- tetragonal Mg3Sb [I4/mmm]: r2SCAN average volume per atom 22.7 Å³/atom
- tetragonal SrSn2Bi [P4/mmm]: r²SCAN+rVV10 average volume per atom 29.4 Å³/atom
- CaIrGa4 [Cmcm]: r2SCAN average volume per atom 18.3 Å³/atom
- orthorhombic FeB4 [Immm]: r2SCAN average volume per atom 7.2 Å³/atom; vs lab value: FeB4 (Pnnm): volume 7.28 Å³/atom (diffraction)
- monoclinic TlPu(CO3)2 [C2/c]: r2SCAN average volume per atom 14.4 Å³/atom
- orthorhombic NaSmSiO4 [Pnma]: r2SCAN average volume per atom 13.7 Å³/atom
- Ba6AgP2 [P-31m]: r²SCAN+rVV10 average volume per atom 47.7 Å³/atom
- VCoRhZn [F-43m]: r2SCAN average volume per atom 12.6 Å³/atom
- tetragonal Hf5SnSb2 [I4/mcm]: r2SCAN average volume per atom 21.5 Å³/atom
- monoclinic Bi2AuSe2 [P2_1/m]: r²SCAN+rVV10 average volume per atom 27.9 Å³/atom
- triclinic C9H14EuN3O10S3 [P-1]: r²SCAN+rVV10 average volume per atom 10.2 Å³/atom
- Suzuki-type Na6MgBr8: r²SCAN+rVV10 average volume per atom 26.8 Å³/atom
- monoclinic KLiInF5 [C2/c]: r2SCAN average volume per atom 15.5 Å³/atom
- rhombohedral CsRb2Ag3Sb2 [R-3m]: r²SCAN+rVV10 average volume per atom 33.6 Å³/atom
- TcAl4 [Cm]: r2SCAN average volume per atom 15.1 Å³/atom
- TlMn2SbCl8 [C2/m]: r²SCAN+U+rVV10 average volume per atom 28.0 Å³/atom